First-principles data

crystal & space group & case & expt. & theory & volume [Å³/atom] \\
\hline
LiRuF6 & P312 & +1.2% biaxial strain in the (0001) plane & - & HSE06 & 12.6 \\
In$_{4}$AlGaN$_{6}$ & Pm & -1% uniaxial strain along [100] & - & PET-OMat-S (machine-learned potential) & 14.3 \\
ZrTeS4 & C2/m & - & - & PET-OMAD-S+D3(BJ) (machine-learned potential) & 21.5 \\
Pb$_{3}$Ge$_{5}$ & Amm2 & - & - & HSE06 & 29.4 \\
YTa$_{2}$Ru$_{3}$ & P4/mmm & - & - & LAK & 18.0 \\
Sc$_{4}$Nb$_{4}$Sn$_{3}$Ge & I4mm & - & - & PBEsol & 20.4 \\
PtZn$_{2}$Ga & P6$_{3}$/mmc & - & - & HSE06 & 15.9 \\
BaSr$_{4}$Ca & P4/mmm & - & - & r²SCAN & 55.2 \\
AuGa$_{4}$AlSb$_{6}$ & P3m1 & - & - & PBEsol & 28.6 \\
half-Heusler HfPtGe & F-43m & +3.6% uniaxial strain along [001] & - & LDA & 18.7 \\
Nb$_{2}$W$_{3}$Al & R$\bar{3}$m & - & - & r²SCAN & 16.9 \\
magnetite (Fe3O4) & Fd-3m & - & volume 10.56 Å³/atom (diffraction) & r²SCAN & 10.8 \\
MoRuCoSi$_{3}$ & Pmm2 & - & - & HSE06 & 14.3 \\
LiAgGa$_{2}$S$_{4}$ & I$\bar{4}$2m & - & - & AM05 & 20.4 \\
arsenic selenide & R$\bar{3}$m & +1.2% biaxial strain in the (0001) plane & unstrained As2Se3 (P21/c): volume 25.62 Å³/atom (diffraction) & HSE06+D3 & 23.1 \\
dicopper tin trisulfide & Imm2 & at 6 GPa & Cu2SnS3 (Cc) at ambient pressure: volume 20.11 Å³/atom (diffraction) & r²SCAN+SOC & 18.7 \\
V$_{3}$In & Cmmm & - & - & PBEsol & 15.0 \\
Be$_{3}$ZnSe$_{4}$ & P$\bar{4}$3m & +1.5% biaxial strain in the (110) plane & - & PET-MAD-S 1.6 (machine-learned potential) & 18.9 \\
HgMg$_{3}$STe$_{3}$ & P3m1 & - & - & LDA & 30.3 \\
Y$_{2}$AgGa & Amm2 & - & - & SCAN & 23.9 \\
Cd$_{2}$PtO$_{4}$ & Pbam & - & - & PBEsol & 12.2 \\
Au$_{2}$PbSb$_{2}$ & C2/m & - & - & PET-OMAD-S (machine-learned potential) & 24.6 \\
HfMoGe2 & R-3m & - & - & BEEF-vdW & 18.5 \\
trinickel silicide & Fm$\bar{3}$m & - & - & HSE06 & 10.5 \\